Formula & Space group & Case & Theory & Remark & Result & measured \\
\hline
intermetallic PdCu$_{2}$Ag & #123 & - & r2SCAN meta-GGA & - & elastic tensor component C$_{33}$ 155.4 GPa; elastic tensor component C$_{44}$ 79.25 GPa; ν (Hill average) 0.372; polycrystalline longitudinal sound velocity 4.460 km s⁻¹; speed of sound (shear waves, polycrystal) 2.013 km s⁻¹; Θ$_{D}$ (elastic) 281.6 K & - \\
intermetallic YAgSn & #187 & - & DFT (PBEsol) & - & cell volume per atom 22.9 Å3/atom & - \\
CuAu$_{2}$AsSe$_{4}$ & #121 & - & rVV10 & doubtful: it includes the strain energy of another functional's geometry & formation energy from the elements 0.05 eV per atom & - \\
RbVI3 & P63/mmc & - & HSE06 hybrid DFT & not the ground state & cell volume per atom 40.1 Å3/atom & RbVI3 (P63cm): volume = 37.76 Å³/atom (diffraction) \\
intermetallic BaAgAl$_{3}$ & #107 & - & DFT (PBEsol) & without LO-TO splitting & highest-frequency Γ mode without LO–TO splitting 286 cm^-1 & - \\
Cd$_{2}$Zn$_{3}$S$_{2}$Se$_{3}$ & #44 & - & Stillinger-Weber (force field) & - & bulk modulus B 67 GPa & - \\
Cd3STe2 & Imm2 & -1% biaxial strain in the (001) plane & r2SCAN meta-GGA & - & minimum optical phonon frequency ω$_{min}$ at the Γ point (imaginary modes negative) 35.13 cm^-1 & - \\
Al$_{2}$CTe & #122 & - & DFT (PBEsol) & - & bulk modulus B 94 GPa & - \\
GaAl$_{3}$As$_{2}$PSb & #8 & - & optPBE-vdW & - & direction-averaged hole mass m$_{h}$ (harmonic mean) 0.191 mₑ; maximum phonon frequency at Γ (simulation cell) 373.4 cm^-1; mixing enthalpy with respect to R3m GaAl$_{3}$P$_{3}$Sb and R3m GaAl$_{3}$As$_{3}$Sb 3.237 meV per atom & - \\
Hf$_{3}$TiCN$_{3}$ & #123 & on the lattice of Hf3ZrCN3 & r2SCAN+D3(BJ)-ATM+SOC & - & density of states within about 0.2 eV of the Fermi energy 0.323 states/eV per atom & - \\
Sr$_{2}$PdZnN (strontium palladium zinc nitride) & #123 & - & r2SCAN meta-GGA & - & phonon-limited basal-plane resistivity at 300 K 44.17 μΩ cm; c-axis ρ$_{e}$-ph at 300 K 30.24 μΩ cm; e-ph coupling constant 0.593; 300 K electron mean free path 6.209 nm & - \\
CeSnO$_{4}$ (cerium tin oxide) & #123 & -3% biaxial strain in the (001) plane & r2SCAN+D3(BJ)-ATM & - & strain energy 33.56 meV per atom; mean in-plane normal stress in the tension-positive convention -15.36 GPa & - \\
BaAl$_{2}$S$_{4}$ (barium aluminum sulfide) & #66 & - & r2SCAN meta-GGA & - & length of lattice vector a 5.928 Å; length of lattice vector b 11.02 Å; c-axis lattice parameter 11.06 Å; D$_{calc}$ 2.937 g cm⁻³; average nearest-neighbor distance 2.398 Å & - \\
AgGa$_{2}$AsSe$_{2}$ & #119 & - & PET-OMat-S (machine-learned potential) & - & minimum optical phonon frequency ω$_{min}$ at the Γ point (imaginary modes negative) 38.88 cm^-1 & - \\
intermetallic HfZrCoNi & #38 & -1% biaxial strain in the (001) plane & PET-OMat-S (machine-learned potential) & - & cell volume per atom 16.1 Å3/atom & - \\
Cs3KAg2P2 & Pm & - & r2SCAN+D3(BJ)-ATM & - & cell volume per atom 32.8 Å3/atom & - \\
InGa$_{2}$NSb$_{2}$ & #8 & - & DFT (PBEsol) & - & Θ$_{D}$ (elastic) 252.1 K & - \\
orthorhombic Mo₂MnVPt₄ & Cmmm, no. 65 & - & r2SCAN meta-GGA & doubtful & length of lattice vector a 5.456 Å; length of lattice vector b 7.967 Å; c-axis lattice parameter 5.441 Å; D$_{calc}$ 15.14 g cm⁻³; average nearest-neighbor distance 2.713 Å & - \\
AlB$_{3}$SbAs$_{3}$ & #8 & - & DFT (PBEsol) & doubtful: the gap is so narrow that the bands may be inverted & direction-averaged hole mass m$_{h}$ (harmonic mean) 0.220 mₑ & - \\
Heusler TiCo$_{2}$Al & - & +2.4% biaxial strain in the (001) plane & BLYP & - & density of states within about 0.2 eV of the Fermi energy 0.470 states/eV per atom; mean magnitude of the group velocity on the Fermi surface 2.792 10⁵ m/s; spin polarization P close to the Fermi level 80.36 %; largest local spin magnetic moment μ$_{spin}$ 0.619 μ_B; strain energy 11.35 meV per atom; mean in-plane normal stress in the tension-positive convention 5.732 GPa & unstrained TiCo2Al (Fm-3m): ordered moment = 0.35 μB (for Co) \\
CuBaF$_{3}$ (copper barium fluoride) & #221 & - & DFT (PBEsol) & - & calculated bandgap energy 0.00 eV & - \\
Cd$_{2}$Zn$_{2}$STe$_{2}$Se & #6 & - & PET-MAD-S 1.6 (machine-learned potential) & - & shear modulus (VRH average) 19.62 GPa; polycrystalline Young's modulus (Hill) 51.89 GPa; maximum phonon frequency at Γ (simulation cell) 264.3 cm^-1; mixing enthalpy with respect to Amm2 Cd$_{2}$Zn$_{2}$STe$_{3}$ and Amm2 Cd$_{2}$Zn$_{2}$SSe$_{3}$ 15.86 meV per atom; ν (Hill average) 0.322; polycrystalline longitudinal sound velocity 3.719 km s⁻¹ & - \\
NaGaAs & C2/m & -2% biaxial strain in the (001) plane & HSE06 hybrid DFT & without LO-TO splitting & highest-frequency Γ mode without LO–TO splitting 277 cm^-1 & - \\
intermetallic Mg$_{4}$YSc$_{3}$Ir$_{2}$ & #38 & -2.25% biaxial strain in the (010) plane & AM05 & - & density of states within about 0.2 eV of the Fermi energy 0.539 states/eV per atom; strain energy 5.671 meV per atom; mean in-plane normal stress in the tension-positive convention -1.966 GPa & - \\
GeTiO3 & P21/m & - & r2SCAN+rVV10 & - & cell volume per atom 13.3 Å3/atom & - \\
In$_{4}$S$_{4}$TeSe & #44 & - & r2SCAN+D3(BJ) & - & formation energy from the elements -0.70 eV per atom & - \\
intermetallic TaPt$_{2}$ & #139 & - & HISS+SOC & without LO-TO splitting & highest-frequency Γ mode without LO–TO splitting 188 cm^-1 & - \\
BaZn$_{2}$Sb (barium zinc antimonide) & #99 & - & HISS & - & calculated bandgap energy 0.00 eV & - \\
Ag2InGaSeTe3 & P1 & - & HISS+SOC & - & cell volume per atom 30.6 Å3/atom & - \\
intermetallic ZrAuCu$_{4}$ & #216 & +1.6% biaxial strain in the (111) plane & HISS & - & density of states within about 0.2 eV of the Fermi energy 0.392 states/eV per atom; strain energy 6.122 meV per atom; mean in-plane normal stress in the tension-positive convention 4.213 GPa & - \\
BaAg$_{2}$Te$_{2}$ (barium silver telluride) & #164 & - & mBEEF & - & electron effective mass m* 0.15 mₑ & - \\
CsRbGaInO$_{4}$ & #10 & - & r2SCAN+D3(BJ) & - & formation energy from the elements -1.71 eV per atom & - \\